DFT results

Ga2AlN3 in Cmc21; HSE06 with spin-orbit coupling; spin splitting at the conduction edge in HSE06: 0.000 meV; band gap with spin-orbit coupling in HSE06: 4.04 eV; share of the valence edge's spins on one axis in HSE06: 70 %; spin splitting at the valence edge in HSE06: 0.000 meV; linear coefficient of the valence edge's spin splitting in HSE06: 0.0889 eV Å; linear coefficient of the conduction edge's spin splitting in HSE06: 0.01 eV Å; vs experiment: Ga2AlN3 (alloy, P63mc): band gap 4.09 eV (film, photoluminescence peak)
Tl$_4$SiS$_4$ in Cc, no. 9; HSE06 with spin-orbit coupling; spin splitting at the conduction edge in HSE06: 70 meV; band gap with spin-orbit coupling in HSE06: 2.22 eV; share of the valence edge's spins on one axis in HSE06: 76 %; spin splitting at the valence edge in HSE06: 7 meV; linear coefficient of the valence edge's spin splitting in HSE06: 0.11 eV Å; excess of the least direct gap over the band gap with spin-orbit coupling in HSE06: 0.30 eV; vs experiment: Tl4SiS4 (phase not stated): band gap 2.2 eV